monoclinic Cu$_{4}$AgCo$_{3}$ in P2/m, #10; mBEEF; density of states within about 0.2 eV of the Fermi energy: 0.497 states/eV per atom; spin polarization P close to the Fermi level: -45.12 %; maximum atom-resolved spin moment: 1.890 μB
rhombohedral AgSbS$_{2}$ in R$\bar{3}$m, #166; PET-OMat-S (machine-learned potential); structural energy difference relative to the C2/c form: 59.60 meV/atom
trigonal MnSe in P$\bar{3}$m1, #164, (0001) plane strained biaxially by +1%; LDA+U; maximum atom-resolved spin moment: 4.336 μB
orthorhombic GeO$_{2}$ in Pnma, #62; PBEsol; volume: 10.2 Å³/atom [measured: GeO2 (P42/mnm): volume 9.26 Å³/atom (diffraction)]
monoclinic Ga$_{2}$Si$_{2}$Se$_{7}$ in C2/m, #12; r2SCAN; shear modulus (VRH average): 19.88 GPa; E$_{Hill}$: 51.83 GPa; ν$_{H}$: 0.303; v$_{L}$ (polycrystal): 4.002 km s⁻¹; transverse acoustic velocity v$_{T}$ in polycrystalline form: 2.126 km s⁻¹
trigonal Hg$_{3}$Cd$_{3}$SSe$_{5}$ in P3m1, #156; mTASK; directionally averaged hole effective mass (harmonic mean): 0.215 m0
tetragonal Sr$_{2}$TeSe$_{2}$ in I4/mmm, #139; r2SCAN; electron effective mass: 0.31 m0
monoclinic SbO$_{2}$IF$_{8}$ in P2$_{1}$/c, #14, under 6 GPa; r2SCAN+D3(BJ); volume: 11.4 Å³/atom [measured: SbO2IF8 (P21/c) at ambient pressure: volume 14.60 Å³/atom (diffraction)]
orthorhombic CN$_{6}$O in Pnma, #62, under 2 GPa; HSE06+D3(BJ); calculated bandgap energy: 4.69 eV
Sr2AuZn in P21/m, +0.75% biaxial strain in the (001) plane; r2SCAN; density of states within about 0.2 eV of the Fermi energy: 0.694 states/eV per atom; strain energy: 0.384 meV/atom; average in-plane stress (tensile positive): 0.287 GPa
monoclinic BaCF in C2/m, #12; PBEsol; electron effective mass: 0.89 m0
hexagonal FeScSb in P6$_{3}$mc, #186, ferromagnetic; HSE06; density of states within about 0.4 eV of the Fermi energy: 0.340 states/eV per atom; spin polarization P close to the Fermi level: -53.23 %; maximum atom-resolved spin moment: 2.628 μB
rhombohedral ZnLuPO in R$\bar{3}$m, #166, uniaxial [0001] strain of +2.4%; HSE06; mean transverse normal strain: -0.446 %
monoclinic Si$_{8}$Ge$_{3}$C$_{3}$Sn$_{2}$ in Pm, #6, under 4.5 GPa; WC; density of states within about 0.4 eV of the Fermi energy: 0.133 states/eV per atom
tetragonal MgNa$_{2}$Br$_{2}$Cl$_{2}$ in I4/mmm, #139; HSE06; volume: 26.4 Å³/atom
monoclinic Ta$_{2}$Sn$_{2}$Se$_{7}$Te in Pm, #6; rev-vdW-DF2; density of states within about 0.4 eV of the Fermi energy: 0.459 states/eV per atom
rhombohedral Sn$_{5}$C$_{4}$O in R$\bar{3}$m, #166; r2SCAN; E$_{form}$: 0.80 eV atom⁻¹
monoclinic AuCl$_{3}$ in P2$_{1}$/c, #14; r2SCAN+D3(BJ); volume: 25.9 Å³/atom [measured: volume 26.81 Å³/atom (diffraction)]
SrB2O3F2 in P31m; r2SCAN+rVV10; electron effective mass: 0.50 m0
RuTaO4 in P2/c; SevenNet-l3i5 (machine-learned potential); volume: 11.4 Å³/atom
orthorhombic AlCoRuTa in Pmmm, #47; AM05; calculated bandgap energy: 0.00 eV
tetragonal C$_{2}$ZnN$_{2}$ in I$\bar{4}$2d, #122, under 12 GPa; r2SCAN+D3(BJ); volume: 12.4 Å³/atom
triclinic Cu$_{3}$As$_{2}$O$_{8}$ in P$\bar{1}$, #2, uniaxial [100] strain of -0.75%; PET-OMat-S (machine-learned potential) (remark: not the ground state); volume: 12.8 Å³/atom [measured: unstrained Cu3As2O8 (P21/c): volume 11.89 Å³/atom (diffraction)]
hexagonal Ag$_{3}$Cu$_{2}$Sc$_{3}$ in P$\bar{6}$2m, #189; PBEsol; E$_{form}$: -0.26 eV atom⁻¹
orthorhombic ZnSi$_{5}$ in Cmmm, #65; vdW-DF3-opt1 (remark: doubtful: it includes the strain energy of another functional's geometry); E$_{form}$: 0.49 eV atom⁻¹
Ti4InSiC2 in P-6m2; HSE12s; calculated bandgap energy: 0.00 eV
monoclinic MgCuMo2O8 in P2, No. 3; PET-OMat-S (machine-learned potential); volume: 11.2 Å³/atom
trigonal V$_{5}$Ba$_{5}$O$_{14}$ in P$\bar{3}$m1, #164; PBEsol (remark: doubtful); volume: 14.1 Å³/atom
Ga4SSe3Te2 in R3m; r2SCAN+D3(BJ); crystallographic density D$_{x}$: 5.820 g/cm3; mean nearest-neighbour (NN) spacing: 2.577 Å; unit-cell edge length a: 3.736 Å; lattice constant c: 56.86 Å; d$_{avg}$ (Ga site to first-shell neighbours): 2.648 Å
tetragonal PtFe$_{7}$ in I4/mmm, #139; PBEsol; calculated bandgap energy: 0.00 eV
Sr2CaGa2P4 in P1; PBEsol; calculated bandgap energy: 0.95 eV
rhombohedral Cd$_{3}$Be$_{2}$Se$_{2}$Te$_{3}$ in R3m, #160; PET-OMat-S (machine-learned potential); B$_{0}$: 44 GPa